Calculated properties

Within Boltzmann equation in PET-MAD, on a structure that the potential relaxed and DFT didn't, spinel ZnGa2O4 (Fd-3m) (temperature: 300) is found to have a wave-like tunneling fraction of κL at room temperature from the Boltzmann transport equation with a machine learning potential of 3.49 %, a proportion of heat-carrying phonon scattering due to 4-phonon interactions at room temperature (Peierls-Boltzmann equation, machine-learning force field) of 3.3 %, a mean free path above which phonons carry half of the heat at room temperature (Boltzmann transport, machine-learned potential) of 123.2 nm, an a-axis lattice thermal conductivity at room temperature (BTE, machine-learned potential) of 21.08 W m⁻¹ K⁻¹, a κph,b (300 K, MLIP + BTE) of 21.08 W m⁻¹ K⁻¹ and a MLIP-based BTE lattice thermal conductivity along c at room temperature of 21.08 W m⁻¹ K⁻¹. Experimentally, ZnGa2O4 (Fd-3m) has a thermal conductivity of 22.13 W/(m K) (spinel, single crystal, 298 K) and a thermal conductivity of 22.9 W/(m K) (single crystal, 295 K, 2-omega method).
Within Boltzmann equation in PET-MAD, on a structure that the potential relaxed and DFT didn't, YScNi2Sb2 (P-4m2) (temperature: 300) is found to have a wave-like tunneling fraction of κL at room temperature from the Boltzmann transport equation with a machine learning potential of 1.60 %, a proportion of heat-carrying phonon scattering due to 4-phonon interactions at room temperature (Peierls-Boltzmann equation, machine-learning force field) of 6.5 %, a mean free path above which phonons carry half of the heat at room temperature (Boltzmann transport, machine-learned potential) of 22.6 nm, an a-axis lattice thermal conductivity at room temperature (BTE, machine-learned potential) of 7.38 W m⁻¹ K⁻¹, a κph,b (300 K, MLIP + BTE) of 7.38 W m⁻¹ K⁻¹ and a MLIP-based BTE lattice thermal conductivity along c at room temperature of 6.28 W m⁻¹ K⁻¹.
Within Boltzmann equation in PET-MAD, on a structure that the potential relaxed and DFT didn't, TiNb₃O₆ (R-3) (temperature: 300, grain: 50) is found to have a wave-like tunneling fraction of κL at room temperature from the Boltzmann transport equation with a machine learning potential of 3.97 %, a proportion of heat-carrying phonon scattering due to 4-phonon interactions at room temperature (Peierls-Boltzmann equation, machine-learning force field) of 4.8 %, a mean free path above which phonons carry half of the heat at room temperature (Boltzmann transport, machine-learned potential) of 72.5 nm, an a-axis lattice thermal conductivity at room temperature (BTE, machine-learned potential) of 7.16 W m⁻¹ K⁻¹, a κph,b (300 K, MLIP + BTE) of 7.16 W m⁻¹ K⁻¹ and a MLIP-based BTE lattice thermal conductivity along c at room temperature of 8.84 W m⁻¹ K⁻¹.
KBe₄AlAs₂P₂ (I-4m2) (temperature: 300) was studied in Boltzmann equation in PET-MAD, on a structure that the potential relaxed and DFT didn't, where its wave-like tunneling fraction of κL at room temperature from the Boltzmann transport equation with a machine learning potential equals 4.94 %, its proportion of heat-carrying phonon scattering due to 4-phonon interactions at room temperature (Peierls-Boltzmann equation, machine-learning force field) equals 15.4 %, its mean free path above which phonons carry half of the heat at room temperature (Boltzmann transport, machine-learned potential) equals 16.3 nm, its a-axis lattice thermal conductivity at room temperature (BTE, machine-learned potential) equals 7.76 W m⁻¹ K⁻¹, its κph,b (300 K, MLIP + BTE) equals 7.76 W m⁻¹ K⁻¹ and its MLIP-based BTE lattice thermal conductivity along c at room temperature equals 1.57 W m⁻¹ K⁻¹.